Calculated properties

| compound | symmetry | theory | remark | theoretical energy gap [eV] | experiment |
|---|---|---|---|---|---|
| Ti2CrRh | Fm-3m | DFT (r2SCAN) | - | 0.00 | - |
| Au2CuLa2 | C2/m | hybrid DFT (HSE06) | - | 0.00 | - |
| Ga3Pm2Ru | P6_3/mmc | DFT (r2SCAN) | 4f levels left out | 0.00 | - |
| α-GaO4P | - | DD-r2SCANH with spin-orbit coupling | - | 9.16 | band gap 7.1 eV |
| AgMg2F5 | Cmcm | hybrid DFT (HSE06) | - | 4.33 | - |
| CrCu6O8 | Fm-3m | hybrid DFT (HSE06) | - | 1.52 | - |
| ordered PbSe0.5S0.5 | R-3m | hybrid DFT (HSE06) | - | 0.76 | PbSe0.5S0.5 (alloy, Fm-3m): band gap 0.33 eV (300 K) |
| Ba3H8La | Pm-3m | PBE0 | - | 0.00 | - |
| Fe3Mn2O24P6W | R3 | r2SCAN+U | - | 1.91 | - |
| FeMoO4 | P-1 | hybrid DFT (HSE06) | - | 2.00 | - |
| CuCdAlTe3 | Cm | hybrid DFT (HSE06) | - | 1.52 | - |
| Ca2O8P2Sr | R-3m | hybrid DFT (HSE06) | - | 7.45 | - |
| antiperovskite NSbSr3 | Pm-3m | hybrid DFT (HSE06) | - | 0.97 | band gap 1.15 eV (powder, diffuse reflectance) |
| GeLi2O3 | Cmc2_1 | hybrid DFT (HSE06) | - | 5.67 | optical gap 6.0 eV |
| Al2O6Sr3 | I4/mmm | hybrid DFT (HSE06) | - | 3.68 | Al2O6Sr3 (Pa-3): band gap 6.3 eV |
| normal spinel Al2MgO4 | - | hybrid DFT (HSE06) | - | 7.23 | - |
| Ga4MnO8 | C2/m | hybrid DFT (HSE06) | - | 3.30 | - |
| half-Heusler GaLiSi | - | DFT (r2SCAN) | - | 0.32 | - |
| BLiO4Si | I-4 | r2SCANh | - | 8.39 | - |
| Bi2TeS2 | R3m | hybrid DFT (HSE06) | - | 1.15 | - |
| ordered Hg0.25Cd0.75Te | P-43m | hybrid DFT (HSE06) | - | 1.12 | Hg0.25Cd0.75Te (alloy, F-43m): optical gap 1.03 eV (film, electrodeposited, annealed at 300 C, optical absorption) |
| double perovskite Ba2MnMoO6 | - | r2SCAN+U | - | 1.53 | - |
| Sr3(BO3)2 | R-3c | DFT (r2SCAN) | - | 5.19 | - |
| BO3Y | R-3c | hybrid DFT (HSE06) | - | 7.04 | - |
| ordered In0.5Ga0.5N | I-42d | hybrid DFT (HSE06) | - | 1.53 | In0.5Ga0.5N (alloy, wurtzite, P63mc): band gap 1.75 eV (film, 295 K, optical absorption) |
| FO3PRb2 | Pnma | hybrid DFT (HSE06) | - | 6.24 | - |
| Li2O5Si2 | Ccc2 | hybrid DFT (HSE06) | - | 7.17 | - |
| CaGa3 | Pm-3m | DFT (r2SCAN) | - | 0.00 | - |
| Hf3SiO8 | P-43m | evGW0 | - | 6.83 | - |
| ordered K0.2Na0.8Cl | C2/m | r2SCAN+rVV10 | - | 5.84 | - |
| Fe6GeB2 | Immm | DFT (r2SCAN) | - | 0.00 | - |
| Rb2LiVS4 | Fddd | GW (G0W0@HSE06) | - | 3.47 | - |